Simulation summary

We ran DFT (PBEsol) on Zr8N2O (space group C2/m, No. 12) and found that its volume is 17 Å³/atom. We ran DFT (r2SCAN) on a substitutional vanadium impurity at the niobium site (site 2 of 2) in Nb3Ta2CN4 (space group P-6m2, No. 187) (on 1 of 12 sublattice sites) and found that its D(E) averaged from about 0.4 eV below to about 0.4 eV above E_F is 0.309 states/eV per atom. We ran DFT (PBEsol) on a neutral barium-on-lanthanum antisite defect in Pd2LaBaSb2 (space group P-3m1, No. 164) (24-atom supercell) (remark: doubtful) and found that its D(E) averaged from about 0.4 eV below to about 0.4 eV above E_F is 0.561 states/eV per atom. When a substitutional gold impurity at the rhodium site in Pd13Rh2 (space group P-1, No. 2) (on 1 of 4 sublattice sites) is calculated with OFR2, the D(E) averaged from about 0.4 eV below to about 0.4 eV above E_F is 1.665 states/eV per atom. We ran r2SCAN+D3(BJ) on a sheet of IrSnSe4 (space group C2/m) (1 layer) and found that its E_vac − E_F is 6.0 eV. We ran DFT (PBEsol) on a neutral C vacancy in Hf3AlC2 MAX phase (space group P63/mmc) (36-atom cell, from the pure elements) and found that its formation enthalpy is 2.9 eV. We ran DFT (PBEsol) on a film, in (100) orientation, of Ti2C (film thickness ~10 Å) and found that its E_vac − E_F is 2.8 eV. We ran TM on ordered HfTa0.5Nb0.5C2 (space group I4/mmm, No. 139) and found that its D(E) averaged from about 0.4 eV below to about 0.4 eV above E_F is 0.272 states/eV per atom. When PdSrP (space group P-6m2, No. 187) is calculated with DFT (PBEsol), the Debye temperature Θ_D from the average sound velocity is 295.7 K. We ran DFT-LDA on a neutral aluminum interstitial in ordered In0.875Al0.125Sb (space group Amm2, No. 38) (32-atom supercell) and found that its calculated occupied-unoccupied gap is 0.000 eV. When a neutral antimony-on-iridium antisite defect in IrLaSbO (space group P4/nmm, No. 129) (32-atom supercell) is calculated with r2SCAN-L, the D(E) averaged from about 0.4 eV below to about 0.4 eV above E_F is 0.300 states/eV per atom. When Ag2Ca3 (space group P4/mbm, No. 127) is calculated with PET-OMat-S (machine-learned potential), the volume is 29 Å³/atom. When VMo2C2 (space group R-3m) is calculated with DFT (r2SCAN), the D(E) averaged from about 0.2 eV below to about 0.2 eV above E_F is 0.526 states/eV per atom. We ran DFT (r2SCAN) on a (1 0 1) slab of BiCu2Sc2 (space group P4/mbm, No. 127) (film 10.0 angstroms in thickness) and found that its mean nearest-neighbour distance is 2.565 Å, its film thickness measured between the outermost atomic centers is 8.970 Å and its minimum distance between any two atoms is 2.374 Å. We ran N12-SX on a neutral missing zirconium atom in a sheet of ZrHf2S4Se2 (36-atom supercell) (remark: doubtful) and found that its conduction band minimum below the vacuum level is 6.6 eV. When a substitutional arsenic impurity at the tellurium site in chalcopyrite InAgTe2 (on 1 of 16 sublattice sites) is calculated with hybrid DFT (HSE06), the calculated largest eigenvalue gap in the neighborhood of the Fermi level is 0.844 eV and the calculated occupied-unoccupied gap is 0.000 eV. Experiment gives undoped InAgTe2 (I-42d) a band gap of 0.96 eV. When La3GeN (space group P4/mbm) is calculated with hybrid DFT (HSE06), the calculated VBM–CBM gap is 0.0 eV. We ran DFT (PBEsol) on Ni2Rh4Ti2B (space group I4/mmm, No. 139) and found that its D(E) averaged from about 0.4 eV below to about 0.4 eV above E_F is 0.548 states/eV per atom. When ordered BiSbS1.5Te1.5 (space group Pm, No. 6) is calculated with PET-OMat-S+D3(BJ) (machine-learned potential), the formation energy from the elements is -0.3 eV/atom. When a (11-20) slab of Zn2AgAu2Sr (space group P-3m1, No. 164) (film 6.7 angstroms in thickness) is calculated with optPBE-vdW (remark: doubtful), the D(E) averaged from about 0.2 eV below to about 0.2 eV above E_F is 0.259 states/eV per atom. When a (0 1 0) slab of PtIr5 (space group Cmmm, No. 65) (film 5.8 angstroms in thickness) is calculated with DFT (PBEsol), the D(E) averaged from about 0.2 eV below to about 0.2 eV above E_F is 1.307 states/eV per atom. We ran DFT (r2SCAN) on Ge5Si7 (space group Pmm2, No. 25) and found that its formation energy from the elements is 0.0 eV/atom. We ran MACE-MPA-0+D3(BJ) (machine-learned potential) on a neutral missing yttrium atom (site 3 of 3) in In2Sc2Y3N7 (space group Imm2, No. 44) (pure-element reservoirs, 28-atom supercell) and found that its formation enthalpy is 7.3 eV. When CrInCs2Br6 (space group Fm-3m, No. 225) is calculated with r2SCAN+rVV10 (remark: not the ground state), the largest single-site spin moment (m_max) is 3.012 μ_B. We ran DFT (PBEsol) on a (1 0 0) slab of CuLi4NCl2 (space group Immm, No. 71) (film 3.6 angstroms in thickness) and found that its calculated VBM–CBM gap is 1.6 eV. When a neutral sodium-on-strontium antisite defect in PbSrNa2Cl6 (space group R3, No. 146) (40-atom supercell) is calculated with DFT (r2SCAN), the mean radial shift ⟨Δr⟩ of the defect's first neighbours (negative if inward) is -0.029 Å and the maximum host-atom displacement Δr_max is 0.200 Å. When ordered Si0.25Ge0.75C (space group Amm2, No. 38) is calculated with PET-OMat-S (machine-learned potential), the B_0 is 162 GPa. When La8Sb2Se5S (space group Fmmm) (close pair) is calculated with HSE12s (remark: doubtful: it includes the strain energy of another functional's geometry), the E_int of the pair (< 0 for attraction) is -0.018 eV. We ran DFT (PBEsol) on the (010) surface of MgCdS2 (space group Pmc21) (14.1 Å film) and found that its conduction band minimum below the vacuum level is 4.2 eV. When Sb substituting for Bi in PtBi2 (space group P-3m1) (5.56% Sb) is calculated with DFT (PBEsol), the D(E) averaged from about 0.4 eV below to about 0.4 eV above E_F is 0.559 states/eV per atom. When ordered AgAlS0.5Te1.5 (space group C2, No. 5) is calculated with MACE-MPA-0 (machine-learned potential), the B_0 is 41 GPa. When SrSe3 (space group P-42_1m, No. 113) is calculated with DFT (r2SCAN), the formation energy from the elements is -1.1 eV/atom.